gray antimony (Sb), -0.5% biaxial strain in the (11-20) plane by HSE12 => average volume per atom 31.0 Å^3/atom [lab value: unstrained Sb (R-3m): volume = 30.14 Å³/atom (diffraction)]
YMoPb (P4/nmm, No. 129) by SevenNet-l3i5 (machine-learned potential) (remark: doubtful: it relaxed to a cell whose proportions differ from the given one's by over 8%) => average volume per atom 24.2 Å^3/atom
ordered Mg$_{0.25}$Cd$_{0.75}$Te (R3m, No. 160) by rev-vdW-DF2 => average volume per atom 35.7 Å^3/atom
Ta5W4 (P-3m1) by HISS => average volume per atom 16.9 Å^3/atom
TlCuSe (P4/nmm, No. 129) by rVV10 => average volume per atom 23.6 Å^3/atom
KPS$_{2}$ (P-3m1, No. 164) by DFT (LDA) => average volume per atom 20.0 Å^3/atom
TaAs (I4$_{1}$md, No. 109), +0.5% uniaxial strain along [001] by DFT (r2SCAN) => average volume per atom 17.4 Å^3/atom
Fe8Co3Ni (C2/m) by DFT (PBEsol) => average volume per atom 11.1 Å^3/atom
CaScS2 (P4/mmm) by DFT (PBEsol) => average volume per atom 19.3 Å^3/atom
InGeSbS (P3m1, No. 156) by rev-vdW-DF2 => average volume per atom 28.2 Å^3/atom
Ca$_{2}$ScAg$_{3}$ (P4/mmm, No. 123) by GAM => average volume per atom 25.5 Å^3/atom
La$_{3}$SnC (I4mm, No. 107) by DFT (r2SCAN) (remark: doubtful: it relaxed to a cell whose proportions differ from the given one's by over 8%) => average volume per atom 30.0 Å^3/atom
Ir3Ga2Al (P4/mmm) by AM05 => average volume per atom 13.6 Å^3/atom
ordered In$_{0.5}$Ga$_{0.5}$P$_{0.5}$Sb$_{0.5}$ (R3m, No. 160), +1.2% uniaxial strain along [0001] by DFT (PBEsol) => average volume per atom 27.2 Å^3/atom
K$_{2}$Li$_{2}$HfTe$_{4}$ (C222, No. 21) by optB88-vdW => average volume per atom 33.6 Å^3/atom
Ba$_{3}$OS$_{2}$ (P-3m1, No. 164) by BEEF-vdW => average volume per atom 29.4 Å^3/atom
Mn$_{2}$AlSi (Immm, No. 71) by hybrid DFT (HSE06) (remark: doubtful: it relaxed to a cell whose proportions differ from the given one's by over 8%) => average volume per atom 14.6 Å^3/atom
MnPtO$_{4}$ (I4$_{1}$md, No. 109) by DFT (r2SCAN) (remark: not the ground state) => average volume per atom 10.1 Å^3/atom
Tl$_{2}$ZrF$_{6}$ (P-3m1, No. 164), +1% biaxial strain in the (0001) plane by DFT (PBEsol) => average volume per atom 17.4 Å^3/atom
MgYAu$_{2}$Cd$_{2}$ (P-3m1, No. 164), +1.5% biaxial strain in the (0001) plane by r2SCAN+rVV10 => average volume per atom 21.2 Å^3/atom
ordered YHf$_{0.75}$Zr$_{0.25}$P (C2/m, No. 12) by HISS => average volume per atom 20.7 Å^3/atom
CaPbS$_{2}$ (R-3m, No. 166) by PET-MAD-S 1.6+D3(BJ) (machine-learned potential) => average volume per atom 24.7 Å^3/atom
ordered ZnS$_{0.8}$Te$_{0.2}$ (P3m1, No. 156) by hybrid DFT (HSE06) => average volume per atom 21.7 Å^3/atom
ordered In$_{0.25}$Ga$_{0.25}$Al$_{0.5}$P (P-4m2, No. 115) by GFN1-xTB (tight binding) => average volume per atom 22.7 Å^3/atom
CaMgScIn (F-43m) by SOGGA => average volume per atom 24.5 Å^3/atom
ordered LiHgP$_{0.5}$Sb$_{0.5}$ (R3m, No. 160), -1% uniaxial strain along [1-100] by DFT (r2SCAN) => average volume per atom 21.9 Å^3/atom
ordered NaIn$_{0.5}$Ga$_{0.5}$Se$_{2}$ (I-4, No. 82) by SCAN => average volume per atom 28.2 Å^3/atom
SrPtGeSi$_{2}$ (Fmm2, No. 42) by hybrid DFT (HSE06) => average volume per atom 19.1 Å^3/atom
SrN$_{6}$ (Fddd, No. 70), at 7.5 GPa by AM05 => average volume per atom 13.1 Å^3/atom
Ca2IrAgN (P4/mmm) by r2SCAN-L => average volume per atom 19.4 Å^3/atom
Sc$_{3}$Se$_{2}$S$_{2}$ (C2/m, No. 12), +1% biaxial strain in the (001) plane by HISS+SOC => average volume per atom 21.4 Å^3/atom
Ag2Zn (I4/mmm) by MACE-MPA-0 (machine-learned potential) => average volume per atom 16.8 Å^3/atom